With DFT-PBEsol, we obtain for Pt2NiAg2Cu7 in Pmmm (-3.6% biaxial strain in the (001) plane) a lattice parameter a of 3.483 Å, a length of lattice vector b of 3.657 Å, a lattice constant c of 11.76 Å, a crystallographic density Dx of 12.30 g/cm³, an average distance from each atom to its closest neighbor of 2.526 Å and a minimum first-shell coordination distance d_min of Cu of 2.525 Å. Calculations on As3 Ga5 N2 in Imm2 (at p = 3 GPa) with DFT (r2SCAN) yield a lattice parameter a of 3.642 Å, a length of lattice vector b of 18.65 Å, a lattice constant c of 5.018 Å, a crystallographic density Dx of 5.859 g/cm³ and an average distance from each atom to its closest neighbor of 2.127 Å. With DFT-PBE, we obtain for Ba3 Cd1 O1 P2 in P4/mmm a lattice parameter a of 4.600 Å, a lattice constant c of 10.85 Å, a crystallographic density Dx of 4.356 g/cm³ and an average distance from each atom to its closest neighbor of 2.576 Å. Calculations on Ga1 Mo4 Se8 in F-43m with DFT-PBEsol yield a lattice parameter a of 10.13 Å, a crystallographic density Dx of 6.943 g/cm³ and an average distance from each atom to its closest neighbor of 2.442 Å. In experiments on it, a = 10.178 Å (300 K, diffraction). Calculations on Co8 Nb3 Ti1 in P-4m2 with DFT-PBE yield a lattice parameter a of 4.743 Å, a lattice constant c of 6.710 Å, a crystallographic density Dx of 8.780 g/cm³, an average distance from each atom to its closest neighbor of 2.497 Å, a minimum first-shell coordination distance d_min of Ti of 2.776 Å and a distance from titanium to the furthest atom in its first coordination sphere of 2.891 Å. With DFT (r2SCAN), we obtain for As3 Cl3 Cs4 in Cm a lattice parameter a of 10.37 Å, a length of lattice vector b of 9.024 Å, a lattice constant c of 9.523 Å, a crystallographic density Dx of 3.388 g/cm³, an average distance from each atom to its closest neighbor of 3.069 Å and a β (conventional cell) of 108.3 degrees. With DFT-PBEsol, we obtain for Co2Cu in P-3m1 (-1% biaxial strain in the (0001) plane) a lattice parameter a of 2.441 Å, a lattice constant c of 6.136 Å, a crystallographic density Dx of 9.515 g/cm³, an average distance from each atom to its closest neighbor of 2.403 Å, a minimum first-shell coordination distance d_min of Cu of 2.441 Å and a distance from copper to the furthest atom in its first coordination sphere of 2.534 Å. With DFT-PBE, we obtain for Sc2AlGa3N6 in Cm (at 1.5 GPa) a lattice parameter a of 9.424 Å, a length of lattice vector b of 4.341 Å, a lattice constant c of 6.294 Å, a crystallographic density Dx of 5.381 g/cm³ and an average distance from each atom to its closest neighbor of 2.008 Å. Calculations on rutile hafnium oxide with DFT-PBE yield a lattice parameter a of 4.876 Å, a lattice constant c of 3.240 Å, a crystallographic density Dx of 9.075 g/cm³, an average distance from each atom to its closest neighbor of 2.104 Å, a minimum first-shell coordination distance d_min of O of 2.104 Å and a distance from oxygen to the furthest atom in its first coordination sphere of 2.106 Å. Experimentally, HfO2 (phase not stated) has a density of 10.2 g/cm³. With DFT-PBEsol, we obtain for Al2 Si2 Y1 in P-3m1 (at p = 8 GPa) a lattice parameter a of 4.063 Å, a lattice constant c of 6.324 Å, a crystallographic density Dx of 3.655 g/cm³, an average distance from each atom to its closest neighbor of 2.515 Å, a minimum first-shell coordination distance d_min of Al of 2.434 Å and a distance from aluminum to the furthest atom in its first coordination sphere of 2.472 Å. In the lab, Al2 Si2 Y1 (P-3m1) at ambient pressure shows a = 4.195, c = 6.581 Å (diffraction). With DFT-PBE, we obtain for Si2N2O in Cmc21 a lattice parameter a of 8.966 Å, a length of lattice vector b of 5.547 Å, a lattice constant c of 4.896 Å, a crystallographic density Dx of 2.733 g/cm³, an average distance from each atom to its closest neighbor of 1.677 Å and a minimum first-shell coordination distance d_min of Si of 1.639 Å. Experimentally, it has a = 8.843, b = 5.473, c = 4.835 Å (diffraction, on the paper's own axes) and a density of 2.81 g/cm³ (orthorhombic, theoretical density). With DFT (r2SCAN), we obtain for HfNb2TiO8 in Pm (at 8 GPa) a lattice parameter a of 4.763 Å, a length of lattice vector b of 3.013 Å, a lattice constant c of 9.436 Å, a crystallographic density Dx of 6.625 g/cm³ and an average distance from each atom to its closest neighbor of 1.975 Å. With DFT-PBEsol, we obtain for Mg1 O7 Zn6 in R3m (under biaxial strain of +1% in the (0001) plane) a lattice parameter a of 3.259 Å, a lattice constant c of 54.72 Å, a crystallographic density Dx of 5.232 g/cm³, an average distance from each atom to its closest neighbor of 1.979 Å, a minimum first-shell coordination distance d_min of Mg of 1.974 Å and a distance from magnesium to the furthest atom in its first coordination sphere of 1.981 Å. Calculations on Mg1 O4 Zn3 in Amm2 (under biaxial strain of -1.2% in the (010) plane) with DFT-PBEsol yield a lattice parameter a of 3.224 Å, a length of lattice vector b of 7.901 Å, a lattice constant c of 7.697 Å, a crystallographic density Dx of 4.817 g/cm³, an average distance from each atom to its closest neighbor of 1.936 Å and a minimum first-shell coordination distance d_min of Mg of 1.928 Å. Calculations on MnO2 (manganese dioxide) in P4_2nm (ε_[110] = -0.5%, uniaxial) with DFT (r2SCAN) yield a lattice parameter a of 4.377 Å, a lattice constant c of 2.864 Å, a crystallographic density Dx of 5.263 g/cm³, an average distance from each atom to its closest neighbor of 1.860 Å, a minimum first-shell coordination distance d_min of Mn of 1.859 Å and a distance from manganese to the furthest atom in its first coordination sphere of 1.894 Å. Experimentally, unstrained MnO2 (phase not stated) has a density of 5.03 g/cm³ (given as specific gravity). With DFT-PBE, we obtain for B6 Co12 Y1 in R-3m a lattice parameter a of 9.380 Å and a lattice constant c of 7.398 Å. Experimentally, it has a = 9.435 Å (SrNi12B6 type, 298 K).